First-principles data

Within PET-OMat-S (machine-learned potential), MnNiP in P-62m, no. 189 (+0.8% (10-10) biaxial strain) is found to have a mean atomic volume of 11.4 Å^3/atom.
Within PBE+U, Ba4AgV3O12 in Im-3m, no. 229 is found to have a mean atomic volume of 13.6 Å^3/atom.
Pb2TiTaO6 in P4/mmm, no. 123 (-1% [100] uniaxial strain) was studied in DFT-PBE, where its mean atomic volume equals 13.2 Å^3/atom.
Within GFN1-xTB (tight binding), zinc-blende SnGe (at 3 GPa) is found to have a mean atomic volume of 27.1 Å^3/atom.
BaGeCO in P3m1 was studied in DFT-PBEsol, where its mean atomic volume equals 17.5 Å^3/atom.
Within PBE+D3(BJ), Sn4Se3S5 in Cm, no. 8 is found to have a mean atomic volume of 23.7 Å^3/atom.
Within r²SCAN+D3(BJ), SrAl2ZrO6 in P4/mmm, no. 123 (at 6 GPa) is found to have a mean atomic volume of 9.7 Å^3/atom.
Co6ZnGeC2 in P4/mmm, no. 123 (-1.6% (001) biaxial strain) was studied in DFT (LDA), where its mean atomic volume equals 9.6 Å^3/atom.
In2AlSbAs2 in I-4m2, no. 119 (-3% (001) biaxial strain) was studied in DFT (LDA), where its mean atomic volume equals 27.1 Å^3/atom.
WSSe in P-6m2, no. 187 was studied in GFN1-xTB (tight binding), where its mean atomic volume equals 17.8 Å^3/atom.
As measured, MgTe (P63mc) has a volume of 32.42 Å³/atom (diffraction). Within MACE-MPA-0 (machine-learned potential), MgTe (magnesium telluride) in Fm-3m, no. 225 is found to have a mean atomic volume of 26.8 Å^3/atom.
Cr3SiO8 in Pmmm, no. 47 was studied in DFT-PBE, where its mean atomic volume equals 9.3 Å^3/atom.
PtPdGeSi in Pm, no. 6 (+3% (010) biaxial strain) was studied in PET-OMAD-S (machine-learned potential), where its mean atomic volume equals 15.6 Å^3/atom.
Within PET-OMAD-S (machine-learned potential), In2AlPAs2 in Cm, no. 8 is found to have a mean atomic volume of 25.4 Å^3/atom.
Within PET-OMAD-S (machine-learned potential), stannite copper cadmium germanium selenide (+1.5% (110) biaxial strain) is found to have a mean atomic volume of 23.0 Å^3/atom.
Within DFT-PBE, V6Ni7Si2 in Fd-3m, no. 227 is found to have a mean atomic volume of 12.2 Å^3/atom.